According to GGA-PBEsol, CaCoNiP2 in I-4m2 (+2.4% uniaxial strain along [001]) has a density of states within about 0.2 eV of the Fermi level of 0.714 states/eV per atom, a spin polarisation near the Fermi level of -30.96 %, a largest spin moment on one atom of 0.574 μB, an energy relative to the unstrained cell of 3.769 meV/atom and a uniaxial stress, positive in tension of 3.608 GPa. When unstrained Li (P63/mmc) is measured, the volume is 21.34 Å³/atom (78 K, diffraction). At the GGA-PBEsol level, hcp Li ((11-20) in-plane biaxial strain of +1.2%) shows a volume of 20.5 Å³ per atom.